First-principles data

According to DFT (r2SCAN), hexagonal BaPt4In6 in P-6m2, #187 has a N(E) within ~0.4 eV of E_F of 0.336 states/eV per atom.
At the DFT (r2SCAN) level, tetragonal Ca2MgIn3Zn8 in P-4m2, #115 (remark: doubtful) shows a N(E) within ~0.4 eV of E_F of 0.356 states/eV per atom.
At the hybrid DFT (HSE06) level, aluminum substituting for silicon (Al_Si) (next to 3 Ge, 2 Si and 5 W) in orthorhombic W4Ge3Si5 in Amm2, #38 (20% Al doping) shows a N(E) within ~0.4 eV of E_F of 0.201 states/eV per atom.
According to BEEF-vdW, mercury substituting for aluminum (Hg_Al) (next to 8 Al and 4 Nb) in tetragonal Ti2TaNbAl12 in P4/mmm, #123 (4.17% Hg doping) has a N(E) within ~0.4 eV of E_F of 0.360 states/eV per atom.
At the DFT (PBEsol) level, a neutral vacant silicon site (Va_Si) (site 2 of 5) in monoclinic WTi7Si5Ge3 in Pm, #6 (32 atoms per supercell) shows a N(E) within ~0.4 eV of E_F of 0.708 states/eV per atom.
At the hybrid DFT (HSE06) level, a neutral niobium-on-palladium antisite defect (Nb_Pd) (site 2 of 4) in tetragonal Hf2NbPd9 in P4/mmm, #123 (24 atoms per supercell) shows a N(E) within ~0.4 eV of E_F of 0.381 states/eV per atom.
According to DFT (PBEsol), tetragonal TiVAl2 in I4/mmm, #139 has a N(E) within ~0.4 eV of E_F of 0.723 states/eV per atom.
According to HISS, monoclinic SnGe5C2 in Cm, #8 has a N(E) within ~0.4 eV of E_F of 0.008 states/eV per atom.
According to r²SCAN+D3(BJ)-ATM+SOC, platinum substituting for palladium (Pt_Pd) (site 4 of 4) in tetragonal Y2ZrPd9 in P4/mmm, #123 (substitution level 1/18) has a N(E) within ~0.4 eV of E_F of 0.370 states/eV per atom.
According to SG4, niobium substituting for zirconium (Nb_Zr) in tetragonal ZrIr5P in P4/mmm, #123 (substitution level 1/4) has a N(E) within ~0.4 eV of E_F of 0.561 states/eV per atom.
At the N12 level, PtSn4 in Ccce (remark: doubtful) shows a N(E) within ~0.4 eV of E_F of 0.400 states/eV per atom.
According to r²SCAN+D3(BJ), tetragonal Nb3B2 in P4/mbm, #127 has a N(E) within ~0.4 eV of E_F of 0.288 states/eV per atom.
Measurements on MgV2O4 (Fd-3m) find an ordered moment of 0.47 μB (for V, the component along c, at a low temperature, by neutron diffraction, on a single crystal). According to mBEEF, spinel MgV2O4 in Fd-3m (remark: not the ground state) has a N(E) within ~0.4 eV of E_F of 0.524 states/eV per atom, a spin polarisation near the Fermi level of 100 % and a maximum spin magnetic moment on a single atom of 1.924 Bohr magnetons.
At the r²SCAN+rVV10 level, a neutral selenium-on-cadmium antisite defect (Se_Cd) (site 1 of 2) in tetragonal Cd3SnSe4 in P4/mmm, #123 (32 atoms per supercell) shows a N(E) within ~0.4 eV of E_F of 0.108 states/eV per atom.
According to hybrid DFT (HSE06), lithium substituting for germanium (Li_Ge) in orthorhombic copper germanium selenide in Imm2, #44 (substitution level 1/5) has a N(E) within ~0.4 eV of E_F of 0.286 states/eV per atom.
At the TM level, a neutral vacant titanium site (Va_Ti) (site 2 of 2) in rhombohedral Ti2WNb2C5 in R3m, #160 (40 atoms per supercell) shows a N(E) within ~0.4 eV of E_F of 0.308 states/eV per atom.